Benchmark for 9R Li (R-3m)

Band gap
- calculated, rev-vdW-DF2: 0.00 eV
- calculated, LDA: 0.00 eV
- calculated, BLYP: 0.00 eV
- calculated, PBEsol: 0.00 eV
- calculated, optB86b-vdW: 0.00 eV
- calculated, r²SCAN: 0.00 eV
- calculated, HSE03: 0.00 eV
- calculated, PBE: 0.00 eV
- calculated, HSE06: 0.00 eV
- calculated, WC: 0.00 eV
- calculated, AM05: 0.00 eV
- calculated, r2SCAN-L: 0.00 eV
- calculated, vdW-DF: 0.00 eV
- calculated, revPBE: 0.00 eV
- experiment: 0 eV (a metal, no gap)

Volume
- calculated, PBE+D3: 18.82 Å³/atom
- calculated, PBE: 20.25 Å³/atom
- calculated, BLYP: 19.53 Å³/atom
- calculated, PET-OMAD-S (machine-learned potential): 20.29 Å³/atom
- calculated, HSE06: 20.49 Å³/atom
- calculated, r²SCAN: 20.96 Å³/atom
- calculated, vdW-DF-cx: 20.87 Å³/atom
- calculated, MACE-MPA-0 (machine-learned potential): 19.97 Å³/atom
- calculated, PBEsol: 20.08 Å³/atom
- calculated, HSE03: 20.48 Å³/atom
- calculated, vdW-DF: 20.08 Å³/atom
- calculated, LDA: 18.79 Å³/atom
- calculated, r2SCAN-L: 19.52 Å³/atom
- calculated, PET-MAD-S 1.6 (machine-learned potential): 21.06 Å³/atom
- experiment: 21.06 Å³/atom (20 K, diffraction)